First-principles data

compound, symmetry, system, method, remark, highest Γ-point phonon frequency [cm-1], experimental value
GaP, Pa-3, -, PET-OMAD-S (machine-learned potential), without LO-TO splitting, 363, GaP (F-43m): highest zone-centre phonon 364.2 cm⁻¹ (far-infrared ellipsometry)
cuprite Cu2O, -, "under uniaxial strain of +4.5% in the [110] direction, other dimensions fixed", MACE-MPA-0 (machine-learned potential), without LO-TO splitting, 550, "unstrained Cu2O (cuprite, Pn-3m): highest zone-centre phonon 605 cm⁻¹ (single crystal, infrared reflectance with Kramers-Kronig transformation)"
CsCl-type RbBr, Pm-3m, +1.5% uniaxial strain parallel to [110], GGA-PBE, without LO-TO splitting, 66, "RbBr (Fm-3m): highest zone-centre phonon 88 cm⁻¹ (film, far-infrared transmission)"
ZrSSe, -, "sheet, +0.5% biaxial strain in its plane", GGA-PBEsol, without LO-TO splitting, 316, -
Li2AgIn, F-43m, -, vdW-DF-C09, without LO-TO splitting, 372, -
PbTiSb2, R3m, "under uniaxial strain of -3.6% in the [0001] direction, other dimensions fixed", GGA-PBE, without LO-TO splitting, 250, -
HgZnSeTe, R3m, keeping the CdZnSeTe lattice, GGA-PBE, without LO-TO splitting, 165, -
CaMg2Sb2, P-3m1, -, r²SCAN, without LO-TO splitting, 252, -
CaZnSn2O6, R3, -, SevenNet-l3i5 (machine-learned potential), without LO-TO splitting, 595, -
ScNbAs2, P-6m2, -, SevenNet-0+D3(BJ) (machine-learned potential), without LO-TO splitting, 239, -
L12 Pt3Sn, -, (110) plane strained biaxially by -2.25%, r²SCAN, without LO-TO splitting, 184, -
Ba2ZnN2, I4/mmm, -2% biaxial strain in the (100) plane, GGA-PBEsol, without LO-TO splitting, 668, -
PbAl2ZrO6, I-42m, -, SevenNet-l3i5 (machine-learned potential), without LO-TO splitting, 705, -
Ta2O5, Pbam, (001) plane strained biaxially by -3%, GGA-PBEsol, without LO-TO splitting, 1034, -
ordered GaP0.5As0.5, R3m, keeping the In2PAs lattice, GGA-PBEsol, without LO-TO splitting, 264, -
Fe6PdSn4, R-3m, -, PET-OMat-S (machine-learned potential), without LO-TO splitting, 243, -
Al2O3, R3m, -0.75% biaxial strain in the (0001) plane, GGA-PBEsol, without LO-TO splitting, 869, "unstrained Al2O3 (corundum, R-3c): highest zone-centre phonon 751 cm⁻¹ (ceramic, Raman backscattering)"
ordered AlSb0.5As0.5, P-4m2, -, GGA-PBEsol, without LO-TO splitting, 355, -
B2 HfRu, Pm-3m, -1% biaxial strain in the (110) plane, GGA-PBEsol, without LO-TO splitting, 180, -
ordered Si0.5Ge0.5, P-3m1, -4.5% uniaxial strain parallel to [0001], Tersoff (force field), without LO-TO splitting, 541, "Si0.5Ge0.5 (diamond-type random alloy, Fd-3m): highest zone-centre phonon 490 cm⁻¹ (film, 300 K, Raman scattering)"
Ca2Hg3Sn, R-3m, -, SevenNet-0 (machine-learned potential), without LO-TO splitting, 106, -
AlN, -, "two-dimensional (2D) nanosheet, under an in-plane biaxial strain of -1.6%", PET-OMat-S (machine-learned potential), without LO-TO splitting, 921, -
rocksalt CsBr, -, -, PBEsol+D3(BJ), without LO-TO splitting, 89, CsBr (Pm-3m): highest zone-centre phonon 76.39 cm⁻¹ (measured phonon dispersion)
Be2TiGeO6, R3, -, GGA-PBE, without LO-TO splitting, 778, -
rutile TiO2, -, (001) plane strained biaxially by +0.75%, Buckingham (force field), without LO-TO splitting, 848, "unstrained TiO2 (rutile, P42/mnm): highest zone-centre phonon 826 cm⁻¹ (single crystal, B2g mode)"
GaS, -, sheet, MACE-MPA-0 (machine-learned potential), without LO-TO splitting, 323, -
CuGaS2, P4/mmm, -, LDA, without LO-TO splitting, 329, "CuGaS2 (chalcopyrite, I-42d): highest zone-centre phonon 372 cm⁻¹ (Raman spectroscopy)"
PbSnSSe, Pmm2, (001) plane strained biaxially by -1.5%, PET-OMat-S (machine-learned potential), without LO-TO splitting, 164, -
CdZn3S2Se2, P3m1, -, Stillinger-Weber (force field), without LO-TO splitting, 449, -
ordered Sn0.4Si0.6, Cm, -, GFN1-xTB (tight binding), without LO-TO splitting, 491, -
ReSTe, P6_3mc, -, vdW-DF2, doubtful: it relaxed to a cell whose proportions differ from the given one's by over 8%; without LO-TO splitting, 317, -
Ge2Bi2SeTe4, Cm, -, MACE-MPA-0 (machine-learned potential), without LO-TO splitting, 158, -